formula & space group & system & functional & remark & result & expt. \\
\hline
orthorhombic Re$_{6}$V$_{3}$Ta$_{2}$Si & Amm2 & - & r2SCAN meta-GGA & - & computed electronic band gap 0.00 eV & - \\
tetragonal GaNiCr$_{4}$S$_{8}$ & I$\bar{4}$m2 & Se dopant on a S site (next to 3 Cr and 1 Ni), 1 in 16 & r2SCAN meta-GGA & - & N(E) within ~0.4 eV of E$_{F}$ 0.267 states/eV per atom; spin polarization P close to the Fermi level -15.97 %; total magnetization of the cell 26 Bohr magnetons; largest on-site spin moment 3.009 Bohr magnetons & - \\
monoclinic Ni$_{2}$Sc$_{2}$Si & C2/c & - & DFT (PBEsol) & - & atomic volume 14.9 Å³/atom & - \\
rhombohedral Cd$_{5}$STe$_{4}$ & R3m & (11$\bar{2}$0) surface, 9.0 Å film & r2SCAN meta-GGA & - & ionization potential 5.66 eV & - \\
tetragonal Ni$_{2}$PtTi$_{2}$ & P4/mbm & (100) surface, 10.1 Å film & r2SCAN meta-GGA & - & electron work function 3.95 eV & - \\
tetragonal Mn$_{2}$WTa$_{3}$ & P4/mmm & (101) surface, 11.7 Å film & SOGGA & doubtful: it includes the strain energy of another functional's geometry & specific surface energy 3.65 J/m^2 & - \\
D019 Fe$_{3}$Ge & P6$_{3}$/mmc & Cu dopant on a Ge site, 1 in 6 & MACE-MPA-0 (machine-learned potential) & - & energy of substitution 0.76 eV & - \\
gamma-gallium(II) selenide & - & Al dopant on a Se site (site 2 of 2), 1 in 14 & TASK & - & computed widest band gap in the vicinity of the Fermi level 1.270 eV; computed HOMO-LUMO gap 0.000 eV & undoped GaSe (R3m): band gap = 2.01 eV (295 K, photoluminescence peak) \\
trigonal Zr$_{6}$C$_{2}$N & P$\bar{3}$1m & Ti dopant on a Zr site, 1 in 18 & HSE12s & doubtful: the cells may differ in a second way, such as a distortion that only some of them made, so their differences needn't come from the stated change & N(E) within ~0.4 eV of E$_{F}$ 0.574 states/eV per atom & - \\
Cu2InBSe4 & I-4 & - & r2SCANh & - & computed widest band gap in the vicinity of the Fermi level 1.672 eV; computed HOMO-LUMO gap 1.672 eV & - \\
monoclinic Cu$_{4}$PtCo$_{3}$ & P2/m & neutral antisite Cu on the Pt sublattice, 32-atom cell, from the pure elements & PET-OMat-S (machine-learned potential) & - & ΔE$_{f}$ 0.36 eV & - \\
orthorhombic SnZrSe$_{4}$ & Cmc2$_{1}$ & atomically thin sheet, 3 layers & rVV10 & - & ionization potential 5.03 eV & - \\
rhombohedral VTi$_{3}$CN$_{3}$ & R3m & (11$\bar{2}$0) surface, 4.4 Å film & HSE06 hybrid DFT & doubtful: it includes the strain energy of another functional's geometry & specific surface energy 3.11 J/m^2 & - \\
LiSrSb & P4/nmm & - & DFT (PBEsol) & - & computed electronic band gap 0.63 eV & - \\
orthorhombic FeNb$_{8}$ & Fmmm & - & MACE-MPA-0 (machine-learned potential) & - & atomic volume 17.5 Å³/atom & - \\
monoclinic Pt$_{5}$Se$_{7}$Te$_{3}$ & Cm & atomically thin sheet, 2 layers & r2SCAN+D3(BJ) & - & nearest-neighbor distance averaged over all atoms 2.547 Å; thickness t measured between outermost atomic centres 8.318 Å; average interlayer distance d 5.435 Å & - \\